{"formula": "D019 WCo3", "sg": "P63/mmc", "case": "-3% biaxial strain in the (10-10) plane", "xc": "PBEsol+DMFT", "largest local d moment surviving at long times in the paramagnet [μB]": 0.218, "largest instantaneous d-shell moment m_inst [μB]": 1.448, "quasiparticle mass renormalization": 1.471}
{"formula": "NaGaPH", "sg": "P3m1", "xc": "PBEsol on HSE06 bands+SOC", "remark": "doubtful", "hole drift mobility μ_p (∥ c, T = 300 K) [cm² V⁻¹ s⁻¹]": 0.951}
{"formula": "columbite TiO2", "xc": "rigid-ion Morse (force field)", "average volume per atom [Å³ per atom]": 10.4, "experiment": "TiO2 (P42/mnm): volume 10.41 Å³/atom (diffraction)"}
{"formula": "orthorhombic Ni3IrCo4", "sg": "C222", "xc": "PET-OMat-S (machine-learned potential)", "bulk elastic modulus [GPa]": 177}
{"formula": "Na2ZnSiS2Se2", "sg": "Fmm2", "case": "+2.4% biaxial strain in the (010) plane, other dimensions held", "xc": "GGA-PBEsol", "total (electronic + ionic) dielectric constant": 8.3}
{"formula": "O1-NiO2", "sg": "P-3m1", "case": "+4.5% shear strain between [11-20] and [0001]", "xc": "r²SCAN", "calculated VBM–CBM gap [eV]": 1.15}
{"formula": "MgCd2S2Se", "sg": "I-4m2", "case": "on the lattice of MgZn2S2Se", "xc": "r2SCAN+D3(BJ)", "electron effective mass [m₀]": 0.20}
{"formula": "SnZrCl6", "sg": "R-3", "xc": "AM05", "ΔH_f [eV atom⁻¹]": -1.44}
{"formula": "hexagonal WSi2", "case": "uniaxial strain ∥ [11-20]: -0.8%", "xc": "N12", "average volume per atom [Å³ per atom]": 13.4, "experiment": "unstrained WSi2 (I4/mmm): volume 13.48 Å³/atom (diffraction)"}
{"formula": "monoclinic K2Li2ZrSe4", "sg": "C2/m", "xc": "GGA-PBEsol", "remark": "doubtful", "total (electronic + ionic) dielectric constant": 31.9}
{"formula": "tetragonal Al2SiS", "sg": "I-42d", "xc": "LDA", "Debye temperature from elastic constants [K]": 472.6}
{"formula": "rhombohedral ZrTiNSe", "sg": "R3m", "xc": "LDA", "ΔH_f [eV atom⁻¹]": -1.83}
{"formula": "tetragonal WRu2Zn", "sg": "P4/mmm", "xc": "LDA", "calculated VBM–CBM gap [eV]": 0.00}
{"formula": "trigonal RbSrTlCl6", "sg": "P312", "case": "cell parameters taken from CsSrTlCl6", "xc": "GGA-PBEsol", "remark": "without LO-TO splitting", "highest optical phonon frequency at Γ [cm^-1]": 230}
{"formula": "trigonal BeZnSeTe", "sg": "P3m1", "xc": "r²SCAN", "lattice constant a [Å]": 3.994, "cell length c [Å]": 6.572, "crystal density [g/cm^3]": 5.138, "mean distance to the closest neighbouring atom [Å]": 2.347, "smallest first-neighbour distance of tellurium [Å]": 2.456, "longest center-to-vertex distance in the Te coordination polyhedron [Å]": 2.631}
{"formula": "trigonal Zn6S3Se2Te", "sg": "P3m1", "case": "-0.75% equibiaxial strain in (0001)", "xc": "LDA", "average volume per atom [Å³ per atom]": 20.9}